Relaxed structures from a DFT study of interstitial Mg in AlP (F-43m)

They can include metastable forms, forms that only their symmetry keeps from distorting, and reference structures, such as a clean host or a free molecule. Many lattices were held, and may come from another functional.

A supercell with the defect (32 Al, 1 Mg and 32 P atoms, charge +2), relaxed in r2SCAN:
65
Lattice="0 10.945 0 -10.945 0 0 0 0 10.945" pbc="T T T"
Al -5.472 0 0.013
Al -8.198 2.747 0.01
Al -5.472 5.473 0.007
Al 0 5.473 0.013
Al -2.746 8.199 0.01
Al 0 0 0.135
Al -2.789 2.789 0.052
Al -8.156 8.156 0.052
P -9.558 1.387 1.391
P -4.111 1.363 1.374
P -6.839 4.107 1.372
P -1.365 4.109 1.374
P -9.582 6.834 1.374
P -4.108 6.837 1.371
P -6.836 9.58 1.374
P -1.388 9.557 1.391
Al -8.195 0 2.736
Al -2.749 0 2.736
Al -5.472 2.744 2.736
Al 0 2.75 2.736
Al -8.201 5.473 2.736
Al -2.744 5.473 2.736
Al -5.472 8.201 2.736
Al 0 8.196 2.736
P -6.836 1.363 4.099
P -1.388 1.387 4.083
P -9.582 4.109 4.099
P -4.108 4.107 4.102
P -6.839 6.837 4.102
P -1.365 6.834 4.099
P -9.558 9.557 4.083
P -4.111 9.58 4.099
Al 0 0 5.337
Al -8.156 2.789 5.419
Al -2.789 8.156 5.419
Al -5.472 0 5.459
Al -2.746 2.747 5.462
Al -5.472 5.473 5.464
Al 0 5.473 5.459
Al -8.198 8.199 5.462
P -9.551 1.394 6.815
P -4.127 1.387 6.822
P -6.836 4.109 6.845
P -1.388 4.126 6.822
P -9.558 6.818 6.822
P -4.111 6.834 6.845
P -1.396 9.55 6.814
P -6.819 9.557 6.822
Al -8.074 0 8.208
Al -2.871 0 8.208
Mg 0 -0.001 8.209
Al -5.472 2.75 8.208
Al 0 2.871 8.208
Al -8.195 5.473 8.208
Al -2.749 5.473 8.208
Al 0 8.074 8.208
Al -5.472 8.196 8.208
P -6.819 1.387 9.597
P -1.395 1.394 9.604
P -9.558 4.126 9.597
P -4.11 4.109 9.573
P -6.836 6.834 9.573
P -1.388 6.818 9.597
P -9.551 9.55 9.604
P -4.127 9.557 9.597

A supercell with the defect (108 Al, 1 Mg and 108 P atoms, charge +2), relaxed in r2SCAN:
217
Lattice="0 16.4175 0 -16.4175 0 0 0 0 16.4175" pbc="T T T"
Al -5.499 0.004 0.013
Al -13.668 2.749 0.013
Al -8.209 2.742 0.005
Al -10.939 5.478 0.003
Al -5.482 5.482 0.007
Al -0.004 5.498 0.013
Al -13.676 8.208 0.005
Al -8.209 8.209 0.004
Al -2.742 8.209 0.006
Al -16.414 10.919 0.013
Al -10.936 10.936 0.007
Al -5.479 10.939 0.004
Al -8.208 13.676 0.006
Al -2.75 13.667 0.014
Al -10.919 16.414 0.013
Al -0.001 -0.001 0.145
Al -2.797 2.797 0.061
Al -13.621 13.62 0.061
P -15.028 1.389 1.398
P -9.571 1.372 1.375
P -4.113 1.36 1.377
P -12.307 4.11 1.374
P -6.841 4.106 1.37
P -1.36 4.112 1.376
P -15.046 6.846 1.375
P -9.576 6.842 1.371
P -4.106 6.841 1.37
P -12.312 9.576 1.37
P -6.843 9.575 1.371
P -1.372 9.571 1.376
P -15.058 12.305 1.377
P -9.577 12.311 1.37
P -4.111 12.307 1.375
P -6.847 15.045 1.376
P -1.39 15.027 1.399
P -12.305 15.057 1.376
Al -8.209 0 2.744
Al -10.939 2.74 2.742
Al -5.482 2.743 2.746
Al -13.678 5.478 2.742
Al -8.209 5.476 2.739
Al -2.743 5.482 2.746
Al -10.942 8.209 2.739
Al -5.476 8.209 2.74
Al 0 8.208 2.744
Al -13.674 10.935 2.746
Al -8.209 10.942 2.74
Al -2.74 10.939 2.742
Al -10.936 13.675 2.746
Al -5.479 13.677 2.742
Al -2.749 0.004 2.762
Al -0.004 2.749 2.762
Al -16.414 13.668 2.762
Al -13.669 16.413 2.762
P -12.306 1.372 4.11
P -6.843 1.368 4.107
P -1.37 1.369 4.11
P -15.046 4.111 4.11
P -9.576 4.107 4.106
P -4.106 4.106 4.105
P -12.311 6.842 4.106
P -6.841 6.841 4.105
P -1.369 6.842 4.107
P -15.049 9.575 4.107
P -9.577 9.576 4.105
P -4.107 9.575 4.106
P -12.312 12.311 4.105
P -6.843 12.31 4.106
P -1.372 12.306 4.111
P -15.048 15.048 4.11
P -9.575 15.049 4.107
P -4.112 15.045 4.111
Al -10.938 0 5.472
Al -5.48 0 5.473
Al 0 0 5.472
Al -13.675 2.742 5.471
Al -8.209 2.741 5.472
Al -2.742 2.742 5.473
Al -10.941 5.476 5.472
Al -5.476 5.476 5.473
Al 0 5.48 5.472
Al -13.677 8.209 5.472
Al -8.209 8.209 5.472
Al -2.74 8.209 5.473
Al -10.942 10.942 5.473
Al -5.476 10.942 5.472
Al 0 10.938 5.473
Al -13.676 13.676 5.473
Al -8.209 13.677 5.473
Al -2.742 13.676 5.472
P -15.048 1.37 6.834
P -9.575 1.369 6.838
P -4.112 1.372 6.835
P -12.311 4.106 6.84
P -6.842 4.107 6.839
P -1.372 4.111 6.835
P -15.049 6.843 6.838
P -9.576 6.841 6.84
P -4.107 6.842 6.839
P -12.311 9.576 6.839
P -6.841 9.576 6.84
P -1.369 9.575 6.839
P -15.046 12.306 6.835
P -9.576 12.311 6.839
P -4.106 12.311 6.841
P -12.306 15.046 6.835
P -6.843 15.049 6.839
P -1.37 15.048 6.835
Al -13.668 0.005 8.183
Al -8.209 0 8.201
Al -16.413 2.749 8.183
Al -10.935 2.744 8.199
Al -5.478 2.74 8.203
Al -13.674 5.483 8.199
Al -8.208 5.476 8.205
Al -2.74 5.478 8.203
Al -10.941 8.209 8.205
Al -5.476 8.209 8.205
Al 0 8.209 8.201
Al -13.678 10.94 8.203
Al -8.209 10.942 8.205
Al -2.743 10.936 8.199
Al -10.939 13.678 8.203
Al -5.482 13.675 8.199
Al -0.004 13.669 8.183
Al -2.749 16.414 8.183
P -1.389 1.39 9.546
P -15.028 15.028 9.546
P -12.305 1.361 9.568
P -6.846 1.372 9.57
P -15.057 4.113 9.568
P -9.576 4.106 9.575
P -4.11 4.11 9.571
P -12.311 6.841 9.575
P -6.842 6.842 9.575
P -1.372 6.846 9.57
P -15.046 9.571 9.57
P -9.576 9.576 9.575
P -4.106 9.576 9.575
P -12.307 12.307 9.571
P -6.841 12.311 9.575
P -1.36 12.305 9.569
P -9.571 15.046 9.57
P -4.112 15.057 9.569
Al 0 0 10.801
Al -10.919 0.005 10.932
Al -8.208 2.742 10.939
Al -2.749 2.749 10.932
Al -13.62 2.798 10.883
Al -16.413 5.499 10.932
Al -10.935 5.483 10.938
Al -5.478 5.478 10.941
Al -13.675 8.21 10.939
Al -8.209 8.209 10.941
Al -2.742 8.208 10.94
Al -10.939 10.94 10.941
Al -5.482 10.935 10.938
Al -0.004 10.919 10.932
Al -2.797 13.62 10.885
Al -13.668 13.668 10.932
Al -8.209 13.676 10.94
Al -5.498 16.413 10.932
P -15.021 1.397 12.284
P -9.571 1.37 12.311
P -4.135 1.389 12.292
P -12.305 4.113 12.321
P -6.846 4.111 12.31
P -1.389 4.135 12.292
P -15.048 6.847 12.311
P -9.575 6.843 12.313
P -4.112 6.846 12.31
P -12.306 9.571 12.31
P -6.843 9.575 12.313
P -1.37 9.571 12.312
P -15.028 12.283 12.292
P -9.571 12.306 12.31
P -4.113 12.305 12.322
P -12.283 15.028 12.292
P -6.847 15.048 12.312
P -1.396 15.021 12.286
Al -13.537 0 13.681
Al -8.209 0 13.681
Al -2.881 -0.001 13.682
Mg 0 0 13.681
Al -10.919 2.749 13.677
Al -5.498 2.749 13.685
Al 0 2.881 13.681
Al -13.668 5.499 13.677
Al -8.209 5.48 13.681
Al -2.749 5.498 13.685
Al -10.938 8.209 13.681
Al -5.48 8.208 13.681
Al 0 8.209 13.681
Al -13.669 10.919 13.685
Al -8.209 10.938 13.681
Al -2.749 10.919 13.678
Al -0.001 13.537 13.682
Al -10.919 13.669 13.685
Al -5.499 13.668 13.678
P -4.112 4.112 15.042
P -12.305 12.305 15.042
P -12.283 1.39 15.07
P -6.847 1.369 15.051
P -1.396 1.396 15.077
P -15.028 4.135 15.07
P -9.571 4.111 15.053
P -12.306 6.846 15.053
P -6.843 6.842 15.05
P -1.37 6.846 15.051
P -15.048 9.571 15.051
P -9.575 9.575 15.05
P -4.112 9.571 15.054
P -6.847 12.305 15.054
P -1.39 12.282 15.071
P -15.022 15.021 15.077
P -9.571 15.048 15.051
P -4.135 15.027 15.071

A supercell with the defect (32 Al, 1 Mg and 32 P atoms, charge +2), relaxed in HSE06 with r2SCAN's correction to the forces for the k-mesh:
65
Lattice="0 10.9393 0 -10.9393 0 0 0 0 10.9393" pbc="T T T"
Al -5.469 0 0.012
Al -8.194 2.745 0.01
Al -5.469 5.47 0.007
Al 0 5.47 0.012
Al -2.744 8.195 0.009
Al 0.001 0.001 0.133
Al -2.789 2.79 0.055
Al -8.149 8.15 0.055
P -9.553 1.387 1.39
P -4.109 1.362 1.374
P -6.835 4.104 1.371
P -1.363 4.108 1.374
P -9.577 6.83 1.374
P -4.105 6.834 1.37
P -6.832 9.576 1.374
P -1.388 9.552 1.39
Al -8.192 0 2.735
Al -2.747 0 2.734
Al -5.469 2.743 2.735
Al 0 2.747 2.735
Al -8.196 5.47 2.735
Al -2.742 5.47 2.734
Al -5.469 8.197 2.734
Al 0 8.193 2.734
P -6.832 1.362 4.097
P -1.388 1.386 4.081
P -9.577 4.107 4.097
P -4.106 4.104 4.1
P -6.835 6.834 4.1
P -1.363 6.83 4.097
P -9.553 9.551 4.081
P -4.109 9.576 4.097
Al 0 0 5.336
Al -8.15 2.79 5.415
Al -2.79 8.15 5.414
Al -5.469 0 5.457
Al -2.744 2.745 5.459
Al -5.469 5.47 5.462
Al 0 5.47 5.457
Al -8.194 8.195 5.46
P -9.545 1.395 6.81
P -4.125 1.387 6.818
P -6.832 4.107 6.842
P -1.388 4.123 6.818
P -9.553 6.814 6.818
P -4.109 6.83 6.842
P -1.396 9.543 6.809
P -6.816 9.551 6.818
Al -8.071 0 8.204
Al -2.868 0.001 8.204
Al -5.469 2.747 8.204
Al 0 2.868 8.204
Al -8.192 5.47 8.204
Al -2.747 5.47 8.204
Al 0.001 8.071 8.204
Al -5.469 8.193 8.204
Mg -0.001 10.938 8.205
P -6.816 1.387 9.592
P -1.396 1.395 9.601
P -9.553 4.123 9.592
P -4.109 4.108 9.568
P -6.832 6.83 9.568
P -1.388 6.815 9.592
P -9.544 9.543 9.601
P -4.124 9.552 9.592

A supercell with the defect (32 Al, 1 Mg and 32 P atoms, charge +2), relaxed in PBEsol with r2SCAN's correction to the forces for the k-mesh:
65
Lattice="0 10.9427 0 -10.9427 0 0 0 0 10.9427" pbc="T T T"
Al -5.471 0 0.011
Al -8.197 2.746 0.009
Al -5.471 5.472 0.007
Al 0 5.471 0.011
Al -2.746 8.197 0.01
Al 0 0 0.132
Al -2.792 2.792 0.057
Al -8.15 8.15 0.057
P -9.554 1.388 1.39
P -4.111 1.361 1.375
P -6.837 4.106 1.371
P -1.363 4.109 1.375
P -9.582 6.832 1.375
P -4.108 6.835 1.372
P -6.833 9.58 1.375
P -1.39 9.553 1.391
Al -8.195 0.001 2.735
Al -2.747 0 2.736
Al -5.471 2.744 2.735
Al 0.001 2.748 2.735
Al -8.199 5.472 2.735
Al -2.743 5.472 2.735
Al -5.471 8.2 2.735
Al 0 8.196 2.736
P -6.833 1.362 4.097
P -1.389 1.388 4.082
P -9.581 4.11 4.097
P -4.107 4.106 4.101
P -6.837 6.836 4.101
P -1.363 6.832 4.098
P -9.554 9.554 4.082
P -4.111 9.58 4.098
Al 0 0.001 5.339
Al -8.149 2.793 5.414
Al -2.792 8.15 5.415
Al -5.471 0.001 5.459
Al -2.745 2.746 5.461
Al -5.471 5.472 5.463
Al 0.001 5.472 5.459
Al -8.197 8.198 5.461
P -9.543 1.4 6.807
P -4.126 1.388 6.819
P -6.833 4.11 6.845
P -1.389 4.125 6.819
P -9.554 6.817 6.819
P -4.111 6.832 6.846
P -1.4 9.542 6.808
P -6.817 9.554 6.819
Al -8.075 0 8.207
Al -2.868 0 8.207
Mg 0 -0.001 8.207
Al -5.471 2.748 8.206
Al 0 2.868 8.207
Al -8.195 5.472 8.206
Al -2.747 5.471 8.207
Al 0 8.075 8.207
Al -5.471 8.196 8.207
P -6.817 1.388 9.596
P -1.4 1.399 9.607
P -9.554 4.125 9.596
P -4.111 4.109 9.57
P -6.833 6.832 9.57
P -1.39 6.816 9.597
P -9.544 9.542 9.607
P -4.127 9.553 9.597
